According to r2SCAN meta-GGA, an InAlB2Sb4(010) slab in Cm, #8 (10.1 Å thick film) has an ionization potential of 4.64 eV.
At the DFT (PBE) level, Se substituting for Cl (site 2 of 2) in CsRbO6Cl2 in R3m (1 in 6) shows a lattice constant a of 6.282 Å, a lattice constant c of 18.65 Å, a mean distance from the doped site to its 3 nearest neighbours of 1.688 Å and a change in volume per atom of 1.259 %.
According to DFT (PBEsol), Ti2MoWSi8 (titanium molybdenum tungsten silicide) in C222, #21 has a density of states within about 0.4 eV of the Fermi level of 0.360 states/eV per atom and an energy of mixing from TiWSi4 and TiMoSi4 in the F222 structure of -0.266 meV/atom.
At the DFT (PBEsol) level, BaSrHf2O6 (barium strontium hafnium oxide) in Cmmm, #65 shows a volume of 14.1 Å³ per atom.
At the r2SCAN meta-GGA level, Sc2O2Se in I4/mmm, #139 shows a theoretical band gap of 1.57 eV.
According to PBE+D3(BJ), WNbS2Se2 in P-6m2 has a density of states within about 0.4 eV of the Fermi level of 0.397 states/eV per atom.
According to r2SCAN meta-GGA, Si substituting for N (site 7 of 8) in YSc5In2N8 in R3m (1 in 24) has a substitution energy of 5.77 eV.
According to r2SCAN meta-GGA, Li2TaNbO6 (lithium tantalum niobium oxide) in R3, #146 has a highest zone-centre vibration of the computed cell of 902.5 cm⁻¹ and an energy of mixing from LiNbO3 and LiTaO3 in the R3c structure of 1.969 meV/atom.
At the r2SCAN meta-GGA level, ScBi3O4Se2 in Amm2 shows a hole mass (harmonic mean over directions) of 0.675 m_e.
According to r2SCAN meta-GGA, Br-site Se in cubic K2OsBr6 (1 out of 24) has a lattice constant a of 10.35 Å, a mean distance from the doped site to its nearest neighbour of 2.245 Å and a change in volume per atom of -0.023 %.
According to WC, an isolated sheet of 3R-TaS2 (1 layer thick) has a density of states within about 0.2 eV of the Fermi level of 0.744 states/eV per atom.
According to DFT (PBEsol), a neutral Ag monovacancy in AgHf2Sb3 (silver hafnium antimonide) in P-4m2, #115 (simulation box of 24 atoms) has a mean outward shift of the defect site's first shell of neighbours of -0.052 Å and a largest shift of a host atom of 0.092 Å.
At the HSE06 hybrid DFT level, the (11-20) surface of Mg3ZnO4 in R-3m (7.5 Å film) shows a theoretical band gap of 2.81 eV.
At the PET-OMat-S (machine-learned potential) level, Al2Pd3 in I4/mmm shows a formation energy of -0.83 eV per atom.
At the r2SCAN meta-GGA level, Ba-site Cs in BaFe2PAs in I4mm, #107 (1 out of 5) shows a substitution energy of 1.93 eV.
At the DFT (PBE) level, a PdNiGeSi(100) slab in Pmn21, #31 (8.4 Å thick film) shows a mean distance to the nearest neighbour of 2.353 Å, a distance between the film's outermost nuclei of 6.774 Å and a shortest distance between two atoms of 2.222 Å.
According to PBE+D3, the (111) surface of diamond-cubic Ge in Fd-3m (19.5 Å film, hydrogen-capped) has a theoretical band gap of 0.15 eV.
According to PBE+D3(BJ), Bi substituting for S (site 5 of 5) in Mo4S5Se3 in P3m1 (1 in 15) has a substitution energy of 2.44 eV.
At the PBE+D3(BJ) level, In2AlGaSb4 in I-4 (remark: doubtful: it includes the strain energy of another functional's geometry) shows a formation energy of -0.07 eV per atom.
According to WC, a (0001)-oriented film of NbC (niobium carbide) (~9 Å thick) has a density of states within about 0.2 eV of the Fermi level of 0.413 states/eV per atom.
According to DFT-LDA, a zinc-blende Si0.5Ge0.5(110) slab (H-passivated thin film, t = 9.8 Å) has an electron affinity of 3.64 eV.
According to DFT-LDA, the Ti-Sn compound Ti3Sn in Pm-3m, #221 has a density of states within about 0.2 eV of the Fermi level of 1.463 states/eV per atom and a mean Fermi velocity of 1.856 10⁵ m/s.
According to SCAN, GeSiCSn in P3m1, #156 has a density of states within about 0.4 eV of the Fermi level of 0.152 states/eV per atom.
According to DFT (PBEsol), a CuPt-ordered GaAs0.5Sb0.5(11-20) slab in R3m, #160 (4.2 Å thick film) has a surface energy of 0.47 J/m².
According to DFT (PBEsol), TaNbPN in P1, #1 has a formation energy of -0.85 eV per atom.
According to r²SCAN+D3(BJ)-ATM, Ta2O5 in Cmmm has a formation energy of -3.08 eV per atom. In experiments on Ta2O5 (phase not stated), the formation enthalpy is -2090 kJ/mol (298 K).
According to r2SCAN meta-GGA, a cubic InP(110) slab in F-43m, #216 (10.4 Å thick film) has an electron affinity of 4.01 eV. As measured, it has an electron affinity of 4.4 eV ((110) face, derived from the photoelectric threshold).
According to DFT (PBEsol), a neutral Sn vacancy in SnTe2 in I41/amd (24-atom cell) has a density of states within about 0.4 eV of the Fermi level of 0.513 states/eV per atom.
According to DFT (PBEsol), the Zn-In compound ZnIn2 in I4/mcm, #140 has a volume of 21.6 Å³ per atom.
According to PBE0, Cu substituting for Zn in zinc-blende ZnS in F-43m (25% Cu) has a theoretical gap between filled and empty levels of 0.000 eV.
At the HSE06 hybrid DFT level, an isolated sheet of AlNbN2Br2 in Pm, #6 (1 layer thick) shows an ionization potential of 6.19 eV.
According to r2SCAN meta-GGA, the (001) face of lautite (CuAsS) (10.7 Å thick film) has a density of states within about 0.2 eV of the Fermi level of 0.425 states/eV per atom.